crystal  symmetry  system  experiment  functional  result
Li3Ba2NbN4  C2/c  -  a = 11.296, b = 5.673, c = 11.347 Å (single crystal, 296 K, single-crystal X-ray diffraction, on the paper's own axes)  DFT-r2SCAN  lattice constant a 11.25 Å; lattice constant b 5.653 Å; lattice constant c 11.05 Å
ZnCu3Ca4  Pmm2  -  -  DFT-r2SCAN  lattice constant a 4.236 Å; lattice constant b 4.245 Å; lattice constant c 10.80 Å
AlIn2N3  Cm  -  -  DFT-r2SCAN  lattice constant a 12.40 Å; lattice constant b 3.382 Å; lattice constant c 8.133 Å; β of the conventional cell 104.8 °
NaBC  P63/mmc  Si substituting for B, 1 in 18  -  DFT-r2SCAN  lattice constant a 2.829 Å; mean distance from the doped site to its 3 nearest neighbours 1.783 Å